{"compound": "GaLa2Te", "space_group": "R-3m", "method": "optB88-vdW", "near-Fermi-level density of states (DOS, window half-width ≈ 0.2 eV) [states/eV per atom]": 0.688, "mean carrier speed at the Fermi energy [10⁵ m/s]": 3.437}
{"compound": "GeSbTe3", "space_group": "R3m", "system": "-0.8% uniaxial strain along [1-100]", "method": "rVV10", "near-Fermi-level density of states (DOS, window half-width ≈ 0.2 eV) [states/eV per atom]": 0.618, "strain energy per atom [meV atom⁻¹]": 0.180, "uniaxial stress (tension positive) [GPa]": -0.261}
{"compound": "As4Ca3Pd", "space_group": "Immm", "system": "at the lattice parameters of Sr3PdAs4", "method": "PBEsol", "near-Fermi-level density of states (DOS, window half-width ≈ 0.2 eV) [states/eV per atom]": 0.334}
{"compound": "corundum-type In2S3", "system": "(11-20) biaxial strain, ε = -3%", "method": "r2SCAN", "remark": "without LO-TO splitting", "highest optical phonon frequency at Γ [cm^-1]": 364, "experimental value": "unstrained In2S3 (beta, I41/amd): highest zone-centre phonon 368 cm⁻¹ (300 K, Raman)"}
{"compound": "GeSi", "space_group": "P63mc", "system": "(10-10) biaxial strain, ε = +1%", "method": "LDA", "remark": "without LO-TO splitting", "highest optical phonon frequency at Γ [cm^-1]": 406, "experimental value": "Si0.5Ge0.5 (diamond-type random alloy, Fd-3m): highest zone-centre phonon 490 cm⁻¹ (film, 300 K, Raman scattering)"}
{"compound": "SrAgZn2Ga", "space_group": "Imm2", "system": "on the lattice of SrMgZn2Ga", "method": "r2SCAN+SOC", "calculated band-gap energy [eV]": 0.0}
{"compound": "K2S2O5", "space_group": "P21/m", "system": "-0.75% biaxial strain in the (001) plane", "method": "rSCAN", "calculated band-gap energy [eV]": 3.9}
{"compound": "OsSeTe", "space_group": "Pmn21", "method": "PBEsol", "hole effective mass (harmonic mean over directions) [mₑ]": 0.725, "VRH shear modulus G [GPa]": 86.78, "VRH-averaged elastic modulus E [GPa]": 217.5, "Poisson's ratio (Voigt–Reuss–Hill average)": 0.253, "polycrystalline longitudinal sound velocity [km s⁻¹]": 4.952}
{"compound": "InN5Sc3Y", "space_group": "Imm2", "method": "PBE0", "calculated lowest direct band-gap energy E_dir [eV]": 2.462, "VRH shear modulus G [GPa]": 137.7, "VRH-averaged elastic modulus E [GPa]": 335.9, "Poisson's ratio (Voigt–Reuss–Hill average)": 0.220, "polycrystalline longitudinal sound velocity [km s⁻¹]": 8.303, "shear sound speed (polycrystalline) [km s⁻¹]": 4.976}
{"compound": "As2Ga4PSb", "space_group": "P-42m", "method": "GFN1-xTB (tight binding)", "V/N [Å³/atom]": 25}
{"compound": "AlPtTi", "space_group": "P63/mmc", "method": "r2SCAN+SOC", "near-Fermi-level density of states (DOS, window half-width ≈ 0.2 eV) [states/eV per atom]": 0.617}
{"compound": "CN4Si2", "space_group": "Aea2", "system": "+0.75% [001]/[100] shear strain", "method": "HSE06", "calculated lowest direct band-gap energy E_dir [eV]": 5.825}
{"compound": "O3SiZn", "space_group": "R3c", "method": "rigid-ion Morse (force field)", "lowest q = 0 optical phonon frequency ν_opt (minus sign if imaginary) [cm^-1]": 169.0}
{"compound": "omeiite (As2Os)", "method": "LDA", "calculated band-gap energy [eV]": 0.5, "experimental value": "optical gap 0.9 eV (298 K, diffuse reflectance)"}
{"compound": "AsIn2N", "space_group": "P3m1", "system": "(10-10) biaxial strain, ε = -1.5%", "method": "TM", "near-Fermi-level density of states (DOS, window half-width ≈ 0.2 eV) [states/eV per atom]": 0.161, "mean carrier speed at the Fermi energy [10⁵ m/s]": 3.700}
{"compound": "YCo2Zn", "space_group": "R3m", "method": "PET-OMat-S (machine-learned potential)", "V/N [Å³/atom]": 17}
{"compound": "Ba2LaTaO6", "space_group": "R-3", "method": "HSEsol", "calculated lowest direct band-gap energy E_dir [eV]": 5.147}
{"compound": "AlAsGaN", "space_group": "P2221", "method": "r2SCAN", "remark": "doubtful", "electron-phonon coupling constant λ": 0.168, "mean free path of electrons at 300 K [nm]": 16.27}
{"compound": "Mg3S2SeTe2Zn2", "space_group": "Cm", "method": "PET-OMat-S (machine-learned potential)", "VRH shear modulus G [GPa]": 18.70, "VRH-averaged elastic modulus E [GPa]": 49.28, "frequency of the highest optical mode at Γ in the computed cell [cm^-1]": 341.1, "Zn5S2SeTe2–Mg5S2SeTe2 mixing energy (Cm endmembers as reference) [meV atom⁻¹]": 39.53, "Poisson's ratio (Voigt–Reuss–Hill average)": 0.318, "polycrystalline longitudinal sound velocity [km s⁻¹]": 4.303}
{"compound": "MoS4Ti", "space_group": "R3m", "method": "rVV10", "bulk modulus K [GPa]": 52}
{"compound": "rock-salt GaN", "space_group": "Fm-3m", "system": "under uniaxial strain of +2% in the [001] direction", "method": "r2SCAN", "remark": "without LO-TO splitting", "highest optical phonon frequency at Γ [cm^-1]": 299, "experimental value": "unstrained GaN (F-43m): highest zone-centre phonon 552 cm⁻¹"}
{"compound": "BaCaZnAs2", "space_group": "Cmc21", "method": "mBEEF", "hole effective mass (harmonic mean over directions) [mₑ]": 0.368}
{"compound": "hexagonal close-packed Pd", "method": "N12", "remark": "doubtful", "unscreened plasma energy in the basal plane [eV]": 6.287, "experimental value": "Pd (Fm-3m): plasma energy 5.46 eV (Drude fit by eye to infrared optical constants)"}
{"compound": "CdMg2Te5Zn2", "space_group": "Imm2", "method": "PBEsol", "shear sound speed (polycrystalline) [km s⁻¹]": 1.778, "Θ_D (elastic) [K]": 188.5}
{"compound": "zircon-type O4ScV", "space_group": "I41/amd", "method": "r2SCAN", "V/N [Å³/atom]": 12, "experimental value": "volume 11.79 Å³/atom (296 K, diffraction)"}
{"compound": "Au2Ti", "space_group": "I4/mmm", "system": "(100) biaxial strain, ε = +2.4%", "method": "r2SCAN+D3(BJ)", "net magnetization [μB per atom]": 0.2}
{"compound": "CsNdS2", "space_group": "P63/mmc", "system": "(0001) biaxial strain, ε = -3%", "method": "PBEsol+SOC", "calculated band-gap energy [eV]": 0.0}
{"compound": "AlGa2Y4", "space_group": "R-3m", "system": "at the lattice parameters of Ca4Ga2Al", "method": "HSE06", "near-Fermi-level density of states (DOS, window half-width ≈ 0.2 eV) [states/eV per atom]": 0.800}
{"compound": "Cu2NiO4Sn", "space_group": "P2/m", "method": "PBEsol", "remark": "without LO-TO splitting", "highest optical phonon frequency at Γ [cm^-1]": 673}
{"compound": "SeTe2", "space_group": "R3m", "system": "at p = 1.5 GPa", "method": "GAM", "calculated band-gap energy [eV]": 0.4}
{"compound": "BaSn2Te3", "space_group": "P-3m1", "method": "PBEsol", "average electron effective mass [mₑ]": 0.17}
{"compound": "AlCd3O6Sc", "space_group": "R3m", "system": "at p = 4 GPa", "method": "evGW@r2SCAN", "calculated band-gap energy [eV]": 2.5}